Calculated properties

MS1 predicts that Al4N3P (P3m1) (on the lattice of Ga4N3P) has a calculated energy gap of 0.0 eV.
WC gives TiCo2Pt (P4/mmm) (remark: doubtful: it includes the strain energy of another functional's geometry) a formation energy per atom of -0.5 eV per atom.
r²SCAN+SOC gives hexagonal TiAlGe (P-62m, hexagonal) a density of states within about 0.2 eV of the Fermi energy of 0.459 states/eV per atom, a maximum atom-resolved spin moment of 0.403 μ_B and a magnitude of the largest atomic orbital magnetic moment of 0.004 μ_B.
r²SCAN gives NaCl-type barium monoxide (-2.4% biaxial strain in the (001) plane) (remark: without LO-TO splitting) a highest Γ-point phonon frequency of 156 cm⁻¹. Experiment gives unstrained BaO (Fm-3m) a highest zone-centre phonon of 146 cm⁻¹ (infrared TO mode).
r²SCAN gives orthorhombic In$_2$Ga$_3$N$_5$ (Imm2, orthorhombic) an effective mass of electrons of 0.10 m₀.
HSE06 gives orthorhombic Re$_5$Ga (Cmmm, orthorhombic) (+3% biaxial strain in the (100) plane) a density of states within about 0.2 eV of the Fermi energy of 0.647 states/eV per atom, a strain energy E$_s$ of 31.46 meV atom⁻¹ and a mean in-plane stress σ$_∥$ (positive = tensile) of 10.41 GPa.
vdW-DF predicts that scheelite-type barium molybdate(VI) (I4$_1$/a, tetragonal) (+1.5% biaxial strain in the (001) plane) has a calculated smallest direct gap of 3.747 eV. As measured, unstrained BaMoO4 (scheelite, I41/a) has an optical gap of 4.47 eV (powder, ball-milled 30 min at 850 rpm, crystallite size 27 nm, UV-Vis absorption).
optB88-vdW predicts that trigonal MoSnSSe$_3$ (P3m1, trigonal) has a calculated energy gap of 0.0 eV.
PBEsol predicts that Mg5STe4 (I-4m2) (remark: without LO-TO splitting) has a highest Γ-point phonon frequency of 307 cm⁻¹.
r²SCAN gives tetragonal LuSi$_2$NbO$_8$ (I-4, tetragonal) an atomic volume of 10 Å³ per atom.
PBEsol gives trigonal TiVRuC (P-3m1, trigonal) a bulk modulus B$_0$ of 247 GPa.
LDA gives ZnAl3 (I4/mmm) a density of states within about 0.2 eV of the Fermi energy of 0.365 states/eV per atom and an average Fermi velocity of 14.37 10⁵ m/s.
r²SCAN+SOC predicts that monoclinic NbTi$_3$C$_2$ (Pm, monoclinic) has a formation energy per atom of -0.7 eV per atom.
LAK gives hexagonal Ti$_2$CAs (P6$_3$/mmc, hexagonal) an atomic volume of 14 Å³ per atom.
r²SCAN+SOC gives orthorhombic Ba$_4$Pt$_2$ZnCuSb$_4$ (Imm2, orthorhombic) a density of states within about 0.4 eV of the Fermi energy of 0.224 states/eV per atom.
HSE06 predicts that rhombohedral BaPdZn$_2$ (R-3m, rhombohedral) has a calculated energy gap of 0.0 eV.
HSE06 predicts that AgF2H (P63/mmc) has a calculated smallest direct gap of 3.596 eV.
PBEsol predicts that VNi5 (Cmmm) has a density of states within about 0.2 eV of the Fermi energy of 1.097 states/eV per atom, a shear modulus (VRH average) of 106.6 GPa, a VRH Young's modulus of 278.2 GPa, a Poisson's ratio (Voigt–Reuss–Hill average) of 0.305, a polycrystalline longitudinal elastic wave velocity v$_l$ of 6.508 km s⁻¹ and a polycrystalline transverse sound velocity of 3.446 km s⁻¹.
v2-sregTM predicts that orthorhombic YGe$_3$ (Cmcm, orthorhombic) (-1% uniaxial strain along [010]) has a density of states within about 0.2 eV of the Fermi energy of 0.314 states/eV per atom.
HISS gives tetragonal copper zinc tin selenide (I-42m, tetragonal) (-1.6% uniaxial strain along [110]) a calculated smallest direct gap of 1.201 eV, a strain energy E$_s$ of 1.696 meV atom⁻¹ and an applied uniaxial stress (σ > 0 for tension) of -1.440 GPa. Experimentally, unstrained Cu2ZnSnSe4 (tetragonal (kesterite or stannite), I-4) has a band gap of 0.93 eV (300 K, spectroscopic ellipsometry).
HSE12s predicts that monoclinic In$_3$AlPNSb$_2$ (Pm, monoclinic) has a density of states within about 0.4 eV of the Fermi energy of 0.087 states/eV per atom.
PBEsol gives YRhZn (Cmcm) a bulk modulus B$_0$ of 114 GPa.
LDA (VWN) predicts that Hf2ZrSSe5 (Cm) (+2% biaxial strain in the (001) plane) has a calculated smallest direct gap of 1.221 eV.
AM05 predicts that orthorhombic PtSiS (Pca2$_1$, orthorhombic) has a formation energy per atom of -0.7 eV per atom.